Calculated properties

According to a Pourbaix diagram (r2SCAN, with tabulated energies of ions and oxides), kieserite-type MgSeO4·H2O (pH: 7) has a Pourbaix decomposition energy at pH 7 and 1.23 V of 0.09 eV/atom, a fraction of non-O, non-H atoms dissolved or released as gas at pH 7 and 1.23 V of 100 % and a volume of oxygen-bearing solid decomposition products relative to the original volume at 1.23 V and pH 7 of 0.0.

According to a Pourbaix diagram (r2SCAN+rVV10, with tabulated energies of ions and oxides), ZrScNaTe4 (R3m) (pH: 7) has a Pourbaix decomposition energy at pH 7 and 1.23 V of 4.38 eV/atom, a fraction of non-O, non-H atoms dissolved or released as gas at pH 7 and 1.23 V of 64 % and a volume of oxygen-bearing solid decomposition products relative to the original volume at 1.23 V and pH 7 of 0.4.